tetragonal MnAlSi (P4/nmm, #129)
functional: TASK
total magnetic moment per atom: 0.77 μB/atom

CePt2Zn3 (P6/mmm), -2% biaxial strain in the (0001) plane
functional: r²SCAN
total magnetic moment per atom: 0.14 μB/atom

RuIrCo (P3m1)
functional: optB88-vdW
total magnetic moment per atom: 0.47 μB/atom

hexagonal FePdS2 (P-6m2, #187), -3% uniaxial strain along [0001], other dimensions held
functional: r²SCAN
total magnetic moment per atom: 0.61 μB/atom

VCrB4 (Pmma)
functional: r²SCAN+rVV10
total magnetic moment per atom: 0.36 μB/atom

cubic Mn6FeInO2 (Fm-3m, #225), -3.6% biaxial strain in the (001) plane
functional: SCAN
total magnetic moment per atom: 2.40 μB/atom

trigonal Nb3Co8Pt (P3m1, #156)
functional: GGA-PBEsol
total magnetic moment per atom: 0.14 μB/atom

Rb2LiCrI6 (P-3m1)
functional: MS1
total magnetic moment per atom: 0.30 μB/atom

monoclinic vanadium tribromide (VBr3) (C2/m, #12), spins ferromagnetic
functional: rVV10
total magnetic moment per atom: 0.50 μB/atom

trigonal neptunium trihydride (NpH3) (P-3m1, #164), +1.2% biaxial strain in the (0001) plane
functional: r²SCAN
total magnetic moment per atom: 0.00 μB/atom

hexagonal caesium nickel bromide (CsNiBr3) (P6_3/mmc, #194)
functional: r²SCAN
total magnetic moment per atom: 0.40 μB/atom

FePt3Ni2 (P1), P1 order
functional: LDA
total magnetic moment per atom: 0.87 μB/atom

tetragonal BaCaMnO4 (I4mm, #107), +0.5% uniaxial strain along [001]
functional: r²SCAN-L
total magnetic moment per atom: 0.00 μB/atom

monoclinic Co5Cu2 (C2/m, #12)
functional: r²SCAN
total magnetic moment per atom: 1.30 μB/atom

L12-ordered CoNi3
functional: GGA-PBEsol
remark: doubtful
total magnetic moment per atom: 0.87 μB/atom
measured: CoNi3 (Fm-3m): saturation moment per atom 0.9 μB (extrapolated to 0 K and infinite field, magnetic induction)

tetragonal Sc2CrNi9 (P4/mmm, #123)
functional: WC
total magnetic moment per atom: 0.08 μB/atom

Cs2FeBrF6 (I4/mmm), +1.2% uniaxial strain along [110]
functional: HSE12
total magnetic moment per atom: 0.50 μB/atom

FePd3B4 (Pmm2), spins up-up-down
functional: r²SCAN+SOC
total magnetic moment per atom: 0.07 μB/atom

Zr2V2PtSe10 (P3m1)
functional: rev-vdW-DF2
total magnetic moment per atom: 0.15 μB/atom

tetragonal Fe7Ga (I4/mmm, #139), on the lattice of Fe7Sn
functional: GGA-PBEsol
total magnetic moment per atom: 2.05 μB/atom

cubic BaFeO3
functional: TPSS
total magnetic moment per atom: 0.71 μB/atom
measured: saturation moment per atom 0.7 μB (cubic perovskite, powder, in a saturating field, magnetisation)

rhombohedral CrP2Se6 (R3, #146), -3% biaxial strain in the (0001) plane
functional: r²SCAN+rVV10
total magnetic moment per atom: 0.23 μB/atom

rhombohedral MgLa2CrO6 (R-3, #148)
functional: MS1
total magnetic moment per atom: 0.20 μB/atom

orthorhombic WCrCo6 (Pmm2, #25)
functional: GGA-PBEsol
remark: doubtful
total magnetic moment per atom: 0.30 μB/atom